Computed values

GFN1-xTB (tight binding) gives B₃N₂P (I-4m2) (+0.75% (110) biaxial strain) an atomic volume of 8 Å³/atom.
BEEF-vdW predicts that francium gallium bismuth oxide (Fr₂Ga₂Bi₂O) (C2/m) has an atomic volume of 36 Å³/atom.
Experiment gives PtAl2 (Fm-3m) a volume of 17.20 Å³/atom (diffraction). DFT-PBEsol predicts that fluorite-type platinum dialuminide has an atomic volume of 17 Å³/atom.
DFT-PBEsol gives Sr2CN2F2 (P-3m1) (-1% uniaxial strain along [1-100]) an atomic volume of 16 Å³/atom.